YTaSi₂ (#26)
functional: DFT-PBEsol
enthalpy of formation: -0.6 eV/atom

GeNbCSn (P3m1)
functional: PET-MAD-S 1.6 (machine-learned potential)
remark: doubtful: it relaxed to a cell whose proportions differ from the given one's by over 8%
enthalpy of formation: 0.6 eV/atom

FeCoPt₂Pd₂Ni₂ (#47), 1/1 superlattice
functional: MACE-MPA-0 (machine-learned potential)
enthalpy of formation: -0.1 eV/atom

ZrTiSi₂N₄O₂ (#1), 1/1 superlattice
functional: SevenNet-l3i5 (machine-learned potential)
enthalpy of formation: -1.8 eV/atom

Li₂CuHgSb₂ (#156), 1/1 superlattice
functional: SevenNet-0 (machine-learned potential)
enthalpy of formation: -0.3 eV/atom

NiAgCu₂Al₂ (#99), 2/2 superlattice
functional: DFT-PBE
enthalpy of formation: -0.2 eV/atom

ZrTiSi₂ (#31)
functional: AM05
remark: doubtful: it includes the strain energy of another functional's geometry
enthalpy of formation: -0.9 eV/atom

CdSO4 (Cmcm)
functional: DFT-PBE
enthalpy of formation: -1.4 eV/atom
measured: CdSO4 (Pmn21): formation enthalpy = -933.2 kJ/mol (powder, standard thermochemical table)